YPdGa2 [Cmcm] / DFT-r2SCAN / net magnetic moment 0.00 μB/atom
C15 ZrV2 [Fd-3m] / DFT-PBEsol / shear modulus 13 GPa / Young's modulus 38 GPa; vs expt.: Young's modulus = 54.5 GPa (resonant ultrasound spectroscopy)
I2Te [Pnnm] / DFT-r2SCAN / shear modulus 6 GPa / Young's modulus 15 GPa
Na3VMn6Ga2As8 [P-3m1] / DFT-r2SCAN / largest atomic moment 3.94 μB / magnetisation 0.00 T / size of the spin polarisation at Fermi level 0.00 % / lead of parallel spins over the best other order -254 meV per magnetic atom